Calculated properties

Formula  Space group  System  observed  Method  Remark  Magnetic moment [μ_B/atom]
Cu2Co2PtNi  P4/mmm  -  -  PBEsol  -  0.68
Co₃Fe₂Ge  No. 164  -1% uniaxial strain along [0001]  -  LDA  -  1.70
CuNi  No. 51  on the lattice of PtCu  -  AM05  -  0.18
CoCdS₂  No. 115  -  -  LAK  not the ground state  0.74
PtPdEuCaGe₆  No. 38  -  -  AM05+U+SOC  -  0.69
Bi₂Fe  No. 58  -  -  r²SCAN  -  0.73
MgMn₄Nb  No. 216  -  -  LDA  -  0.00
rhombohedral FeBiO₃  -  +2% biaxial strain in the (10-10) plane, other dimensions held  FeBiO3 (perovskite): saturation moment per atom 0.01 μB (in a saturating field, 5 K, weak ferromagnetism of canted antiferromagnet, epitaxial film, SQUID magnetometry)  DSH  -  0.00
L12 AlCo₃  -  -  -  r2SCAN+rVV10  -  1.14
GaCoPdTi  No. 216  -  -  HSE12s  -  0.47
InFe₂Ge  No. 225  -  -  r²SCAN  not the ground state  1.11
MnTe  No. 136  -  -  PBEsol+SOC  not the ground state  2.49
VCa₂O₄  No. 139  -  -  TM  -  0.13
HfNi3Zn4  I4/mmm  on the lattice of HfTi3Zn4  -  PBEsol  -  0.00
AlFe₂Mn  No. 225  on the lattice of MnFe2Ga  unstrained AlFe2Mn (Fm-3m): saturation moment per atom 0.3425 μB (2 K, spontaneous magnetization)  LAK  -  2.23
Al₃Co₂Nb₃  No. 189  on the lattice of Nb3Co2In3  -  LDA  -  0.00